Compound, Space group, Method, Result, experiment
GaBa2SbO6, No. 225, DFT (r2SCAN), Ba 5p electron count per atom (filled states) 5.9; occupied Ba 5p band centre relative to the VBM -9.94 eV; Ga 4s electron count per atom (filled states) 0.5; occupied Ga 4s band centre relative to the VBM -6.34 eV; Ga 4p electron count per atom (filled states) 0.8; occupied Ga 4p band centre relative to the VBM -4.17 eV, -
GeBr2, No. 14, r2SCAN+rVV10, average volume per atom 30 Å^3/atom, volume 30.49 Å³/atom (diffraction)
12H-V2Ru2Ba6Na2O17, -, DFT (r2SCAN), m*_DOS (electrons) 6.5 m_e; effective density of states in the conduction band at room temperature 4.2e+20 cm^-3; CB1–CB2 separation within the CBM spin channel 0.00 eV; hole effective mass 13 m_e; mdh* 14 m_e; NV (300 K) 1.4e+21 cm^-3, -
ScLaTe2, No. 166, r2SCAN+rVV10, interband part of Im ε(ω) at a photon energy of 0.5 eV 25; interband part of Im ε(ω) at a photon energy of 0.75 eV 6.9; interband part of Im ε(ω) at a photon energy of 1 eV 4.5; interband part of Im ε(ω) at a photon energy of 1.25 eV 3.7; interband part of Im ε(ω) at a photon energy of 1.5 eV 3.3; interband part of Im ε(ω) at a photon energy of 2 eV 2.8, -
Mg2K2AsP, No. 99, r2SCAN+rVV10 shifted to the HSE06 gap, ordinary-ray index of refraction at a wavelength of 589 nm 2.76; nc(589 nm) 2.69, -
Sr5Si2As6, Pbam, r2SCAN+rVV10, shortest Si–As bond length 2.34 Å; shortest Sr–As bond length 3.05 Å, -
MnNi5Te, P4/mmm, DFT (r2SCAN), ρλ along the worst axis 18.5 ×10⁻¹⁶ Ω m²; spin polarization of the current 68 %, -
Ce3ONSe2, No. 12, DFT (r2SCAN), electron effective mass m* 2.10 m_e, -
TlC4O2F2, No. 2, DFT (r2SCAN), energy spacing of the two uppermost valence bands 0.02 eV, -
RhZr5, No. 123, DFT (r2SCAN), bulk elastic modulus 108 GPa, -
La2S3O12, No. 15, DFT (r2SCAN), shortest S–O bond length 1.46 Å; shortest La–O bond length 2.43 Å, -
La5SnSi2, I4/mcm, DFT (r2SCAN), bulk elastic modulus 49 GPa, -